1. Mn5Si [P4/mmm]: r2SCAN lightness (L*) 76, CIE 1976 a* coordinate -1, colour coordinate b* 3, chroma in the CIE L*a*b* colour space 3
2. AgInSn [Ima2]: r2SCAN plasma energy 6.96 eV, root-mean-square Fermi velocity 10.3 ×10⁵ m/s, interconnect figure of merit ρλ 11.2 ×10⁻¹⁶ Ω m², minimum plasma frequency 6.76 eV, largest intraband plasma frequency 7.19 eV, ρλ along the most favorable axis 10.6 ×10⁻¹⁶ Ω m²
3. Ca2CuO2Br2 [I4/mmm]: r²SCAN+rVV10 shear modulus μ 31.9 GPa, modulus of elasticity 77.5 GPa, lateral contraction ratio ν 0.22, crystallographic density D_x 4.38 g cm⁻³, inverse volume compressibility 28.1 GPa, universal elastic anisotropy (A_U) 3.7
4. Ni3(AsO4)2 [Cmce]: r²SCAN+U mean atomic volume 11 Å3/atom; vs experimental value: volume = 10.51 Å³/atom (diffraction)
5. Sc2RuIn2 [I4/mmm]: r2SCAN Im ε_inter at ħω = 0.5 eV 46, Im ε_inter at ħω = 0.75 eV 43, Im ε_inter at ħω = 1 eV 35, Im ε_inter at ħω = 1.25 eV 40, Im ε_inter at ħω = 1.5 eV 48, Im ε_inter at ħω = 2 eV 31
6. Sc3NiAl2C [Fd-3m]: r2SCAN mean portion of the total spin magnetic moment assigned to each C atom 0.01 Bohr magnetons
7. Np2O2Cl5 [Cmmm]: r²SCAN+rVV10 mean atomic volume 26 Å3/atom
8. Ag2NiF4 [Pbam]: r²SCAN+U K/G 3.53, speed of longitudinal sound waves 3.98 km s⁻¹, transverse acoustic velocity 1.80 km s⁻¹, average elastic wave velocity v_m 2.03 km s⁻¹, Debye temperature (Θ_D) 258 K, minimum lattice thermal conductivity κ_min 0.77 W/(m K)